GaAlY2N4 in R3m by PET-OMat-S+D3(BJ) (machine-learned potential) -> heat of formation -1.2 eV/atom
NbTaCN in P3m1 by DFT-PBEsol -> heat of formation -1.0 eV/atom
cubic MoC by AM05 -> heat of formation 0.1 eV/atom [measured: MoC (phase not stated): formation enthalpy -28.5 kJ/mol, or -0.148 eV/atom (298.15 K)]
TiNbN2Br2 in P-6m2 by PET-OMat-S (machine-learned potential) (remark: doubtful: it relaxed to a cell whose proportions differ from the given one's by over 8%) -> heat of formation -0.7 eV/atom
Hg7S6Se in Imm2 by DFT-PBEsol -> heat of formation -0.2 eV/atom
C15 Pt2Na in Fd-3m by PET-OMat-S (machine-learned potential) -> heat of formation -0.4 eV/atom
ordered W0.5Mo0.5Se2 in Cc by DFT-PBE (remark: doubtful: it includes the strain energy of another functional's geometry) -> heat of formation -0.6 eV/atom
Sn4C3Ge in P-43m by DFT-PBE -> heat of formation 0.8 eV/atom
ordered In0.75Ga0.25Sb in P-43m by DFT-PBEsol (remark: doubtful: it includes the strain energy of another functional's geometry) -> heat of formation -0.1 eV/atom
rutile WO2 in P42/mnm by DFT-r2SCAN -> heat of formation -2.0 eV/atom [measured: WO2 (P21/c): formation enthalpy -560.7 kJ/mol (298 K)]
LaYLu2O6 in Pm by PW91 (remark: doubtful: it includes the strain energy of another functional's geometry) -> heat of formation -3.5 eV/atom
ordered W0.5Mo0.5 in Cmmm by DFT-PBEsol (remark: doubtful: it includes the strain energy of another functional's geometry) -> heat of formation 0.0 eV/atom
Nb2SnCa3O9 in P-3m1 by SevenNet-l3i5 (machine-learned potential) -> heat of formation -2.4 eV/atom
TiSi in P63/mmc by DFT-PBEsol -> heat of formation -0.1 eV/atom [measured: TiSi (Pnma): formation enthalpy -39.2 kcal/mol (298 K)]
GaPtEu in Pnma by PBE+U -> heat of formation -0.8 eV/atom
GeHf2N4 in P21/m by DFT (LDA) -> heat of formation -1.2 eV/atom
PbBaAsI in Pmm2 by DFT-PBE -> heat of formation -0.7 eV/atom
MoRb4S4 in P-43m by optB88-vdW (remark: doubtful: it includes the strain energy of another functional's geometry) -> heat of formation -1.2 eV/atom
BiMg2 in P6/mmm by SevenNet-l3i5 (machine-learned potential) (remark: doubtful: it relaxed to a cell whose proportions differ from the given one's by over 8%) -> heat of formation 0.0 eV/atom
Cd2STe in P3m1, P3m1 order with 38% unlike pairs by PET-MAD-S 1.6 (machine-learned potential) -> heat of formation -0.7 eV/atom
GeAs2STe3, sheet by PET-OMAD-S (machine-learned potential) -> heat of formation 0.0 eV/atom
ZnZr3 in Pmm2 by DFT-PBEsol -> heat of formation 0.0 eV/atom
WS3 in P21/c by DFT-r2SCAN (remark: doubtful: it includes the strain energy of another functional's geometry) -> heat of formation -0.4 eV/atom
VAlZn4O8 in P2/m by RPBE -> heat of formation -1.8 eV/atom
Al4Se3S in P3m1 by DFT (LDA) -> heat of formation -0.7 eV/atom
YScSi2O7 in C2 by DFT-r2SCAN -> heat of formation -3.5 eV/atom
SnCa2 in P63/mmc by MACE-MPA-0 (machine-learned potential) -> heat of formation -0.6 eV/atom
Zn3SnO4 in Imm2 by DFT-r2SCAN (remark: doubtful: it includes the strain energy of another functional's geometry) -> heat of formation -1.4 eV/atom
A15 AlNb3 in Pm-3n by DFT-PBEsol -> heat of formation -0.2 eV/atom [measured: formation enthalpy -77 kJ/mol (powder, 298 K, Knudsen effusion vapour pressure)]
Cd3SSeTe in P3m1 by PET-OMat-S (machine-learned potential) -> heat of formation -0.5 eV/atom
Ta2MnBa3O9 in P-3m1 by PBE+U -> heat of formation -3.3 eV/atom
BAl5N6 in R3 by DFT-PBEsol -> heat of formation -1.3 eV/atom